First-principles data

formula & symmetry & case & method & volume per atom [Å3/atom] & expt. \\
\hline
CdCuAl$_{4}$O$_{8}$ & F-43m & - & SevenNet-0 (machine-learned potential) & 10.3 & - \\
TiO2-II & Pbcn & -3% uniaxial strain along [010] & GFN1-xTB (tight binding) & 9.0 & unstrained TiO2 (P42/mnm): volume = 10.38 Å³/atom (diffraction) \\
Sc$_{2}$InN$_{3}$ & C2/m & uniaxial strain ∥ [001]: -0.75% & PET-OMat-S (machine-learned potential) & 12.0 & - \\
ZnLu$_{2}$S$_{4}$ & Fd-3m & - & PBEsol & 21.8 & - \\
NbAs & I4$_{1}$md & biaxial ε$_{∥}$ = +2%, (001) plane & PBEsol & 17.5 & unstrained NbAs (I41md): volume = 17.39 Å³/atom (diffraction) \\
MgTiO3 & R3m & - & MACE-MPA-0 (machine-learned potential) & 12.1 & MgTiO3 (R-3): volume = 10.25 Å³/atom (diffraction) \\
diamond cubic Sn & - & uniaxial strain ∥ [111]: +3% & PET-MAD-S 1.6 (machine-learned potential) & 36.2 & unstrained Sn (Fd-3m): volume = 34.19 Å³/atom (diffraction) \\
rutile GeO2 & P42/mnm & - & PET-OMat-S (machine-learned potential) & 9.8 & volume = 9.22 Å³/atom (diffraction) \\
ordered Ga$_{0.5}$Al$_{0.5}$N & P3m1 & - & PBE & 11.2 & - \\
Zn5S4Se & I-4m2 & +2.4% biaxial strain in the (001) plane & r2SCAN & 20.5 & - \\
NbMoS$_{4}$ & R3m & - & PBE+D3(BJ) & 17.7 & - \\
MgLiSn & F-43m & - & PBEsol & 21.4 & - \\
Al & Fm-3m & - & PBE & 16.4 & volume = 16.60 Å³/atom (diffraction) \\
NaLiTa$_{2}$O$_{4}$ & P-3m1 & biaxial ε$_{∥}$ = +1.6%, (0001) plane & PET-OMat-S (machine-learned potential) & 10.7 & - \\
θ-Al$_{2}$O$_{3}$ & C2/m & biaxial ε$_{∥}$ = +1.5%, (001) plane & PET-OMat-S (machine-learned potential) & 9.9 & unstrained Al2O3 (C2/m): volume = 9.37 Å³/atom (diffraction) \\
LaYC$_{2}$I$_{2}$ & Cm & biaxial ε$_{∥}$ = +2.4%, (001) plane & PBE+D3(BJ) & 26.5 & - \\